{"compound": "MoS2Se2W", "space_group": "P3m1", "method": "PBE+D3(BJ)", "E_f [eV atom⁻¹]": -0.8}
{"compound": "ZnSiO3 (zinc metasilicate)", "space_group": "Ibam", "method": "PBE0@PBE", "calculated E_gap [eV]": 6.1}
{"compound": "InAl3", "space_group": "P-6m2", "method": "WC", "V/N [Å^3/atom]": 19}
{"compound": "LiLaV2O7", "space_group": "I-4m2", "method": "PBEsol+U", "V/N [Å^3/atom]": 12}
{"compound": "IrCu", "space_group": "P-6m2", "method": "PBEsol", "lattice parameter a [Å]": 2.654, "unit-cell parameter c [Å]": 4.275, "D_calc [g/cc]": 16.29, "⟨dNN⟩ [Å]": 2.630, "minimum first-shell coordination distance d_min of Cu [Å]": 2.630, "longest Cu bond length in the first coordination shell [Å]": 2.654}
{"compound": "Li3SbS4 (lithium thioantimonate)", "space_group": "I-43m", "method": "PBEsol", "V/N [Å^3/atom]": 19}
{"compound": "cubic perovskite barium titanate", "system": "-0.8% [110] uniaxial strain", "method": "r2SCAN", "remark": "without LO-TO splitting", "ω_max(Γ) [cm-1]": 478, "measured": "unstrained BaTiO3 (P4mm): highest zone-centre phonon = 519 cm⁻¹ (polycrystal, Raman)"}
{"compound": "AlInO3", "space_group": "R3c", "system": "ε = +1.5% along [1-100], all other strain components zero", "method": "PBEsol", "remark": "doubtful", "hole effective mass mh* harmonically averaged over directions [m₀]": 2.971}
{"compound": "tetragonal rutile tin dioxide", "system": "+1% equibiaxial strain in (001)", "method": "PBE+D3(BJ)", "energy relative to the unstrained structure [meV atom⁻¹]": 2.128, "average in-plane stress (tensile positive) [GPa]": 2.774}
{"compound": "Ag2BaS2", "space_group": "P-3m1", "method": "LDA", "E_f [eV atom⁻¹]": -1.1}
{"compound": "Cu3Eu2Ni9P7", "space_group": "P-6", "method": "PBE+U", "magnetic moment per atom [μB per atom]": 0.0}
{"compound": "TiP (titanium phosphide)", "space_group": "P63/mmc", "method": "r2SCAN+rVV10", "DOS near EF (about ±0.2 eV) [states/eV per atom]": 0.384}
{"compound": "Ga2LaNi", "space_group": "Cmmm", "system": "+2.25% equibiaxial strain in (001)", "method": "MACE-MPA-0 (machine-learned potential)", "V/N [Å^3/atom]": 21}
{"compound": "La3NbO7", "space_group": "Cmcm", "system": "under biaxial strain of -3.6% in the (001) plane, other dimensions fixed", "method": "r2SCAN", "calculated Eg (direct) [eV]": 3.233}
{"compound": "MgSn2O5", "space_group": "Cmcm", "method": "PBE", "E_f [eV atom⁻¹]": -1.9}
{"compound": "Na3BS3 (sodium orthothioborate)", "space_group": "C2/c", "system": "[001], [010] shear strain component = +3%", "method": "PBEsol", "remark": "without LO-TO splitting", "ω_max(Γ) [cm-1]": 797}
{"compound": "HfHg2Se4", "space_group": "I-4", "method": "RPBE", "E_f [eV atom⁻¹]": -0.6}
{"compound": "CdCl2 (cadmium chloride)", "system": "ultrathin sheet", "method": "PBEsol", "remark": "without LO-TO splitting", "ω_max(Γ) [cm-1]": 234}
{"compound": "Ba2SnPbO6", "space_group": "P4/mmm", "method": "PBEsol", "V/N [Å^3/atom]": 15}
{"compound": "CaO2Zn", "space_group": "C2/m", "method": "MACE-MPA-0 (machine-learned potential)", "isotropic shear modulus μ (Hill approximation) [GPa]": 52.26, "VRH-averaged elastic modulus E [GPa]": 135.5, "Poisson's ratio from the Hill-averaged bulk and shear moduli": 0.296, "vL (polycrystal) [km/s]": 6.228, "polycrystalline shear wave velocity [km/s]": 3.349, "Debye temperature derived from elastic moduli [K]": 483.0}
{"compound": "CdGeN2 (cadmium germanium nitride)", "space_group": "R3m", "method": "PET-OMAD-S (machine-learned potential)", "K0 [GPa]": 127}
{"compound": "Cu2ZnSnSe4 (CZTSe)", "space_group": "I-42m", "system": "under biaxial strain of +4.5% in the (001) plane, other dimensions fixed", "method": "PBE", "calculated E_gap [eV]": 0.0, "measured": "unstrained Cu2ZnSnSe4 (I-4): band gap = 0.98 eV (powder, diffuse reflectance)"}
{"compound": "GeSi5", "space_group": "P3m1", "system": "+0.75% biaxial strain in the (0001) plane", "method": "MS2", "V/N [Å^3/atom]": 21}
{"compound": "InGa3P4", "space_group": "Amm2", "system": "on the lattice of InGa3As4", "method": "PBE", "remark": "without LO-TO splitting", "ω_max(Γ) [cm-1]": 302}
{"compound": "ClHgNZn", "space_group": "P3m1", "method": "LDA", "E_f [eV atom⁻¹]": 0.0}
{"compound": "InO7ScSiTi", "space_group": "P1", "method": "MACE-MPA-0 (machine-learned potential)", "wavenumber of the lowest-lying optical phonon at the Brillouin zone centre (negative if imaginary) [cm-1]": 105.8}
{"compound": "CaGa4O7", "space_group": "C2/c", "system": "+2% equibiaxial strain in (001)", "method": "PBE", "lattice parameter a [Å]": 13.54, "cell parameter along the b axis [Å]": 9.407, "unit-cell parameter c [Å]": 5.617, "D_calc [g/cc]": 4.153, "⟨dNN⟩ [Å]": 1.901, "minimum first-shell coordination distance d_min of Ca [Å]": 2.342}
{"compound": "CaMg2Sb2", "space_group": "P-3m1", "system": "+1.5% biaxial strain in the (0001) plane", "method": "PBEsol", "wavenumber of the lowest-lying optical phonon at the Brillouin zone centre (negative if imaginary) [cm-1]": 75.76}
{"compound": "PbSiCSn", "space_group": "R3m", "system": "at 3 GPa", "method": "PBE", "V/N [Å^3/atom]": 20}
{"compound": "Sc2GeSiO7", "space_group": "Cm", "system": "+1.6% biaxial strain in the (010) plane", "method": "PET-OMAD-S (machine-learned potential)", "energy relative to the unstrained structure [meV atom⁻¹]": 4.134, "average in-plane stress (tensile positive) [GPa]": 3.506}
{"compound": "HgTe", "space_group": "P3221", "system": "+1% biaxial strain in the (0001) plane", "method": "PET-OMat-S+D3(BJ) (machine-learned potential)", "wavenumber of the lowest-lying optical phonon at the Brillouin zone centre (negative if imaginary) [cm-1]": 22.25}
{"compound": "Ge2NiPd", "space_group": "Pmn21", "system": "-3% equibiaxial strain in (001)", "method": "PBEsol", "V/N [Å^3/atom]": 14}